DFT results

- BiIr2Sm5 (space group I4/mcm): DFT-r2SCAN mean atomic volume 27.3 A^3/atom
- ZrPbO3 (space group R-3): HSE06+D3 mean atomic volume 16.1 A^3/atom [experimental value: ZrPbO3 (Pbam): volume 14.25 Å³/atom (300 K, diffraction)]
- Li4Sn3V5O16 (space group P1): DFT-r2SCAN mean atomic volume 10.7 A^3/atom
- TaCu2KS4 (space group Ama2): DFT-r2SCAN mean atomic volume 23.7 A^3/atom